First-principles data

Within r²SCAN+rVV10, BaMgHgP (space group P4/nmm) is found to have a heat of formation of -0.84 eV/atom.

TlTmO2 (space group R-3m) was studied in r²SCAN, where its volume per atom equals 16.2 Å³ per atom.

Within r²SCAN+rVV10, K2MgP (space group P4/nmm) is found to have a calculated density of 1.58 g/cm³ and an E_coh of 2.35 eV/atom.

CuMgSn (space group P4/nmm, #129) was studied in r²SCAN, where its volume per atom equals 19.3 Å³ per atom. When CuMgSn (F-43m) is measured, the volume is 20.09 Å³/atom (diffraction).